Simulation summary

| formula | symmetry | system | theory | remark | result | experiment |
|---|---|---|---|---|---|---|
| ZrPt$_2$Se$_6$ | P$\bar{3}$m1, No. 164 | As substitutional on Se (AsSe) (site 2 of 3), 1 out of 24 | r2SCAN+D3(BJ) | - | substitution energy 0.6 eV | - |
| ordered PbTe$_{0.25}$Se$_{0.75}$ | - | sheet | GFN1-xTB (tight binding) | doubtful: the cell and its end members may not have kept one structure | energy of mixing from PbSe and PbTe as such sheets 32.64 meV/atom | - |
| NaAlSi | P4/nmm, No. 129 | Ga substitutional on Al (GaAl), 1 out of 8 | PBEsol | - | density of states within about 0.4 eV of the Fermi level 0.164 states/eV per atom | - |
| Ti2CoNiSi2 | Pmn21 | (100) surface, 7.3 Å film | PW91 | doubtful: it includes the strain energy of another functional's geometry | surface energy 2.7 J/m² | - |
| Li$_2$NiIn | F$\bar{4}$3m, No. 216 | neutral Ni-on-Li antisite defect (NiLi) (next to 4 In and 4 Li), supercell of 32 atoms | PBEsol | - | mean outward shift of the defect site's first shell of neighbours -0.049 Å; largest shift of a host atom 0.060 Å | - |
| WSTe | Pm | - | optB88-vdW | - | density of states within about 0.4 eV of the Fermi level 0.299 states/eV per atom | - |
| MoSeTe | P$\bar{3}$m1, No. 164 | sheet, 2-layer slab | HSE06@PBE | - | calculated smallest direct gap 1.941 eV | - |
| MgCd3HgTe5 | Imm2 | neutral Te-on-Cd antisite (site 2 of 3), 30-atom cell | PBE | - | calculated widest gap near the Fermi level 0.566 eV; calculated gap between filled and empty levels 0.566 eV | - |
| LiSbSe$_2$ | P2$_1$/m, No. 11 | Ge substitutional on Sb (GeSb), 25% Ge doping | PBE | doubtful: the moment doesn't fit the electron count, so bands are partly filled on this k-mesh | net spin moment of the cell 0.641 μB; largest spin moment on one atom 0.052 μB | - |
| B27 iron monoboride(001) surface | - | film 6.0 angstroms in thickness | BLYP | - | work function 4.2 eV | FeB (Pnma): work function 3.6 eV |
| ScRu | R$\bar{3}$m, No. 166 | +2% biaxial strain in the (111) plane | LDA | - | density of states within about 0.4 eV of the Fermi level 0.830 states/eV per atom | - |
| ordered Ge$_{0.5}$Si$_{0.5}$O$_2$ | C222$_1$, No. 20 | - | PBEsol | - | energy of formation -2.2 eV per atom | - |
| trigonal barium silicide | P$\bar{3}$m1, No. 164 | La substitutional on Ba (LaBa), 1 out of 9 | PET-MAD-S 1.6 (machine-learned potential) | - | substitution energy -0.2 eV | - |
| cubic perovskite barium zirconium oxide | - | - | PBEsol | - | calculated widest gap near the Fermi level 3.048 eV; calculated gap between filled and empty levels 3.048 eV | band gap 4.74 eV (cubic perovskite, UV-visible transmittance) |
| ordered Sn$_{0.5}$Ge$_{0.125}$Si$_{0.375}$ | R3m, No. 160 | In substitutional on Sn (InSn) (site 1 of 4), 6.25% In doping, +1% biaxial strain in the (0001) plane | PBEsol | - | lattice constant a 4.266 Å; lattice constant c 42.23 Å; mean distance from the doped site to its 4 nearest neighbours 2.728 Å; change in volume per atom 0.602 % | - |
| ordered SrSe$_{0.75}$S$_{0.25}$ | Pm$\bar{3}$m, No. 221 | - | PBE | doubtful: it includes the strain energy of another functional's geometry | energy of mixing from SrSe and SrS in the Fm-3m structure 10.36 meV/atom | - |